Calculated properties

Calculations on In2Sb2TeSe5 (Pm) with HSE06+D3(BJ) yield a volume of 25.8 Å³ per atom.
Calculations on normal spinel magnesium aluminium oxide (-0.8% biaxial strain in the (111) plane) with rigid-ion Morse (force field) yield a volume of 9.3 Å³ per atom. Measurements on unstrained MgAl2O4 (Fd-3m) find a volume of 9.87 Å³/atom (diffraction).
Calculations on Al3PAs2 (P3m1) (at 6 GPa) with r2SCAN meta-GGA yield a volume of 20.7 Å³ per atom.
Calculations on TiPb2S3Se3 (P3m1) with vdW-DF3-opt1 yield a volume of 23.2 Å³ per atom.
Calculations on Cd3Hg2Zn3S8 (P3m1) (at 3 GPa) with Stillinger-Weber (force field) yield a volume of 22.1 Å³ per atom.
Calculations on ZnCd3S2Te2 (P3m1) (at 6 GPa) with DFT (PBEsol) yield a volume of 25.2 Å³ per atom.
Calculations on VLiMgO4 (Cmcm) with vdW-DF2 yield a volume of 11.3 Å³ per atom. As measured, it has a volume of 10.80 Å³/atom (293 K, diffraction).
With MACE-MPA-0 (machine-learned potential), we obtain for C40 niobium disilicide (P6422) a volume of 14.7 Å³ per atom. In the lab, NbSi2 (P6422) shows a volume of 14.60 Å³/atom (diffraction).